Calculated properties

DFT-PBE predicts that half-Heusler TiCoAs (F-43m) has a highest zone-centre vibration of the computed cell of 304.6 cm⁻¹.
DFT-PBEsol gives a neutral Si-on-Pt antisite defect (4-fold site) in YPt2Si2 (P4/nmm) (30-atom cell) a density of states within about 0.4 eV of the Fermi level of 0.364 states/eV per atom.
DFT-PBEsol gives a neutral vacant Al site (site 2 of 3) in Al5BN6 (R3) (48-atom cell) a net spin moment of the cell of 3 μB and a largest spin moment on one atom of 0.368 μB.
RPBE predicts that the (110) surface of MnSb4 (C2/m) (3.9 Å film) has a net magnetic moment of 0.82 μB/atom.
HSE06@PBE predicts that KInTe2 (I4/mcm) has a calculated band gap of 1.70 eV.
rSCAN gives a neutral C vacancy in SiC (R3m) (under +2% of biaxial strain in the (111) plane, 54-atom cell, C-rich) (remark: doubtful: it includes the strain energy of another functional's geometry) a formation energy of 5.13 eV.
DFT-PBE predicts that the (010) surface of HfZrTiN3 (Imm2) (6.7 Å film) has a density of states within about 0.2 eV of the Fermi level of 0.343 states/eV per atom.
optB88-vdW gives TaCr2 (P63/mmc) (remark: doubtful: it includes the strain energy of another functional's geometry) a formation energy of -0.08 eV/atom. In experiments on TaCr2 (cubic, Fd-3m), the formation enthalpy is -27 kJ/mol (298 K).
PET-OMat-S (machine-learned potential) gives fcc cobalt a volume of 10.9 Å³/atom. As measured, it has a volume of 11.17 Å³/atom (diffraction).
r2SCAN+D3(BJ) predicts that Bi3SbS2Te4 (Cm) has a mean spacing of the layers of 10.05 Å.
HSE06@PBE gives a sheet of HfZrSe4 (P21/m) (1 layer) an ionization energy of 5.91 eV.
DFT-PBEsol predicts that Li substituting for Cd (site 4 of 5) in Cd5HgSe5Te (P3m1) (1 in 15) (remark: doubtful) has a mean distance from the doped site to its 4 nearest neighbours of 2.557 Å.
HSE03 predicts that a neutral Cu-on-Al antisite defect in Cu2ScAlO4 (P2/m) (32-atom cell) has a calculated gap between filled and empty levels of 0.000 eV, a net spin moment of the cell of 2 μB and a largest spin moment on one atom of 0.759 μB.
DFT-PBEsol gives Mg substituting for Ag in ScAgO2 (P63/mmc) (25% Mg) a calculated widest gap near the Fermi level of 0.388 eV and a calculated gap between filled and empty levels of 0.000 eV. In experiments on undoped ScAgO2 (R-3m), the optical gap is 3.8 eV (powder, diffuse reflectance).
DFT-HSE06 predicts that Si substituting for Sc in a sheet of ScTeCl (under +1% of biaxial strain in its plane, 8.33% Si) has a calculated widest gap near the Fermi level of 1.502 eV, a calculated gap between filled and empty levels of 1.502 eV, a net spin moment of the cell of 1 μB and a largest spin moment on one atom of 0.236 μB.
DFT-PBE gives CoCuAs4 (P-1) a formation energy of -0.07 eV/atom.